Calculated properties

Calculations on Ag7ZnCr8Hf8S32 (space group Fmm2) with r2SCAN meta-GGA yield an E_form of -1.20 eV/atom.
Calculations on Cu2TcCl6 (space group R-3, No. 148) with r2SCAN+rVV10 yield an atomic volume of 21.1 Å³/atom.
With HSE06 hybrid DFT, we obtain for Li5TiP3 (space group P21/c, No. 14) an E_form of -0.87 eV/atom.
Calculations on Ho5Ir3 (space group P63/mcm, No. 193) with r2SCAN meta-GGA yield a shear modulus of 28 GPa and a Young's modulus (Y) of 77 GPa.
Calculations on Sr2NiTaO6 (space group I4/m, No. 87) with r2SCAN meta-GGA (remark: the magnetic order is undecided) yield a maximum atomic magnetic moment μ_max of 0.91 μ_B, a μ_0M of 0.10 T, a Fermi-level spin polarization magnitude of 100 % and an energetic preference for ferromagnetism over the lowest-lying alternative ordering of 0.0 meV per magnetic atom.
Calculations on Mg3Sb2 (space group P-3m1) with r2SCAN meta-GGA yield an electronic dielectric permittivity ε_el (r2SCAN meta-GGA) of 11.26.
Calculations on 1T-HfTe2 (space group P-3m1) with r2SCAN+rVV10 yield a density of 7.77 g/cm³, a decomposition energy (negative if stable) of -124 meV per atom, an atomisation energy per atom of 4.87 eV/atom and a Fermi-level density of states of 0.13 per eV per atom.
With r2SCAN meta-GGA, we obtain for a V_S^{0} center in CaSc2S4 (space group Pnma, No. 62) (S-rich conditions) a formation energy of 4.07 eV.
With r2SCAN meta-GGA, we obtain for Pd6PbBi (space group P4/mmm, No. 123) a calculated band gap of 0.00 eV.
Calculations on SrPr7Nb8O32 (space group C2, No. 5) with r2SCAN meta-GGA (remark: 4f moments left out; the magnetic order is undecided) yield a net magnetization of 0.02 μB per atom.
With r2SCAN+rVV10, we obtain for Pd5Te6 (space group C2/m, No. 12) an E_form of -0.29 eV/atom.
Calculations on a Bi_Se center in CdZn4Se4S (space group Imm2, No. 44) with r2SCAN, against HSE06's band edges yield a donor ionization energy of 1.59 eV, an acceptor level position above E_v of 1.26 eV and a trap depth of the deepest defect level, relative to the nearest band edge of 1.04 eV.
Calculations on interstitial Ni in Lu2O2(O2) (space group C2/m) with r2SCAN, against HSE06's band edges yield a donor ionization energy of 4.18 eV, an acceptor level position above E_v of 1.75 eV and a trap depth of the deepest defect level, relative to the nearest band edge of 2.51 eV.
Calculations on Sr3Ga4O9 (space group P-1) with an optimally tuned hybrid (PBE-based) yield a tuned short-range exact-exchange mixing parameter of 29.1 % and a mean-square spread of the Wannier orbital chosen for optimal tuning of 1.14 Å².
With r2SCAN meta-GGA, we obtain for the (011) surface of V5InC2 (space group Immm, No. 71) an E_vac − E_F of 3.92 eV.
Calculations on the (110) surface of ZnSiAsP (space group I212121) with HSE06, as a correction to r2SCAN+rVV10 yield an ionisation energy calculated with HSE06 of 5.64 eV and a depth of the HSE06 conduction band minimum below the vacuum level of 3.85 eV.
With r2SCAN meta-GGA, we obtain for the (0001) surface of NaBC (space group P63/mmc) an E_vac − E_F of 2.98 eV.
Calculations on the (01-18) surface of HfZr3N4 (space group R-3m) with RPBE yield an energy of adsorption of CO (GGA-RPBE) of -0.791 eV.
Calculations on Y2O3 (space group R-3) with an estimate of Ce³⁺'s light (PBEsol ΔSCF and a learned potential's force constants) yield an estimated Ce³⁺ Stokes shift of 0.22 eV and an est. emission FWHM per band (Ce³⁺ doublet, 300 K) of 200 meV.
Calculations on the (0001) surface of Zr2CBi2 (space group R-3m, No. 166) with RPA, on RPBE's structures yield a ΔE_ads of CO at the RPA level of -0.05 eV.
With r2SCAN+rVV10, we obtain for Sr4Bi2O (space group I4/mmm) an atomic volume of 31.1 Å³/atom.
With r2SCAN meta-GGA, we obtain for the (101) surface of Ba5Sb2O2 (space group P4/mmm, No. 123) a surface energy γ of 0.49 J/m².
Calculations on La5SnSe4 (space group I4/m, No. 87) with r2SCAN+rVV10 yield a calculated band gap of 0.00 eV.
Calculations on HgP2 (space group P43212) with r2SCAN meta-GGA yield a shear modulus of 33 GPa and a Young's modulus (Y) of 85 GPa.